Computed values

Within hybrid DFT (HSE06), CsRbAu2S4 (cesium rubidium gold sulfide) (P4/m, no. 83) is found to have a polycrystalline shear modulus in the Voigt-Reuss-Hill approximation of 11.98 GPa, a VRH Young's modulus of 30.80 GPa, a ΔE_mix vs. P4/mbm RbAuS2 and P4/mbm CsAuS2 of 1.513 meV/atom, a polycrystalline Poisson's ratio ν (Hill average) of 0.286, a vL (polycrystal) of 2.732 km s⁻¹ and a polycrystalline transverse sound velocity of 1.496 km s⁻¹.
Substitutional Hg on the Au site (Hg_Au) (site 2 of 5) in Au12Ag3Al intermetallic (P4/mmm, no. 123) (on 1 of 24 sublattice sites) was studied in r2SCAN+D3(BJ), where its average DOS within approximately ±0.4 eV of the Fermi level equals 0.277 states/eV per atom.
Within DFT (r2SCAN), Ca5Mg intermetallic (P-62m, no. 189) is found to have an a-axis lattice constant of 6.608 Å and a lattice constant c of 6.184 Å.
The (100) face of Cs3PtO4 (cesium platinum oxide) (I4/mmm, no. 139) (6.7 Å slab) was studied in DFT (r2SCAN), where its E_vac − EF equals 3.78 eV.
Co2Pt2NiAl intermetallic (P4mm, no. 99) was studied in DFT (PBEsol), where its formation enthalpy equals -0.24 eV per atom.
Within DFT (r2SCAN), Ti5Pd intermetallic (Cmmm, no. 65) is found to have an a-axis lattice constant of 4.411 Å, a lattice parameter b of 13.83 Å and a lattice constant c of 3.239 Å.
Within AM05, Sn substituting for Ta (site 2 of 3) in Ta5Rh (P4/mmm) (1 in 20) is found to have an average DOS within approximately ±0.4 eV of the Fermi level of 0.803 states/eV per atom.
A (10-10)-oriented film of Li3YAs2 (lithium yttrium arsenide) (slab thickness of about 11 Å, indexed in the ordered cell, Li atoms nearest the surface replaced with Ag) was studied in vdW-DF-cx, where its valence band maximum below the vacuum level equals 4.72 eV.
Within HISS, substitutional Sc on the Sn site (Sc_Sn) in ilmenite-type calcium stannate (dopant: Sc, 12.5%) is found to have a calculated largest energy gap near the Fermi level of 4.857 eV, a calculated occupied-unoccupied gap of 0.701 eV, a M_tot per cell of 1 μB and a largest single-site spin moment (m_max) of 0.307 μB. In experiments on undoped CaSnO3 (R-3), the band gap is 4.4 eV (powder, optical absorption).
θ-CuGa2 (P4/mmm) was studied in r2SCAN+D3(BJ) (remark: doubtful: it includes the strain energy of another functional's geometry), where its formation enthalpy equals -0.08 eV per atom.
Substitutional Ta on the Nb site (Ta_Nb) in orthorhombic perovskite potassium niobate (on 1 of 8 sublattice sites) was studied in WC, where its calculated largest energy gap near the Fermi level equals 1.935 eV and its calculated occupied-unoccupied gap equals 1.935 eV.
Within hybrid DFT (HSE06), K2AsOF5 (I4mm, no. 107) is found to have a c44 of 8.79 GPa, a polycrystalline Poisson's ratio ν (Hill average) of 0.309, a vL (polycrystal) of 3.236 km s⁻¹, a polycrystalline transverse sound velocity of 1.702 km s⁻¹ and a ΘD (elastic) of 224.5 K.